[AM05] Fe3Al (Fm-3m): bulk modulus = 195 GPa [expt.: bulk modulus = 147 GPa (sound velocities)]
[B3LYP] trirutile CoTa2O6 (remark: in its own antiferromagnetic order): net magnetic moment = 0.0 μB per atom
[r²SCAN with independent particles and HSE06's gap, at 589 nm] orthorhombic Li2GeO3 (Cmc2_1, no. 36), single point on the r2SCAN geometry: refractive index = 1.69, birefringence = 0.0289 [expt.: refractive index = 1.7 (at 589 nm)]
[HSE06] cubic Ce3Pd3Bi4 (I-43d, no. 220): volume = 26 Å³ per atom
[vdW-DF2] spinel CoCr2O4: lattice constant a = 8.522 Å [expt.: a = 8.332 Å (powder)]
[PBEsol] chalcopyrite LiInTe2: volume = 33 Å³ per atom
[vdW-DF2] orthorhombic InI (Cmcm, no. 63): formation energy = -0.7 eV per atom [expt.: formation enthalpy = -27.8 kcal/mol (298 K)]
[PBE] K (Im-3m): elastic constant C33 = 4.1 GPa, elastic constant C44 = 2.7 GPa, elastic constant C66 = 2.7 GPa [expt.: C44 = 1.9 GPa (bcc, 298 K)]
[HSE06+D3] monoclinic NiWO4 (P2/c, no. 13) (remark: D3 may have made this false): calculated band gap = 4.1 eV [expt.: optical gap = 3.0 eV (from a Tauc plot that assumes an indirect gap, at room temperature, by optical absorption, on a platelet of compacted powder)]
[B3LYP] orthorhombic Ca10Ge16B6O51 (Pba2, no. 32): volume = 12 Å³ per atom
[r²SCAN+D3] scheelite-type NaIO4: volume = 14 Å³ per atom [expt.: volume = 14.18 Å³/atom (diffraction)]
[revTPSS] CdI2-type CoBr2 (remark: it relaxed far from the starting structure): volume = 31 Å³ per atom
[HSE06+D3] body-centered cubic Ba: volume = 61 Å³ per atom [expt.: volume = 62.50 Å³/atom (5 K, diffraction)]
[r²SCAN+rVV10] tetragonal Ba9SrTi10O30 (P4, no. 75): volume = 13 Å³ per atom
[PBE+D3] rock-salt FeO: formation energy = -0.9 eV per atom [expt.: formation enthalpy = -272.04 kJ/mol, or -1.4098 eV/atom (wuestite, 298.15 K)]
[r²SCAN+rVV10] half-Heusler GdPdBi: lattice constant a = 6.694 Å [expt.: a = 6.68 Å (single crystal, XRD on crystal facets)]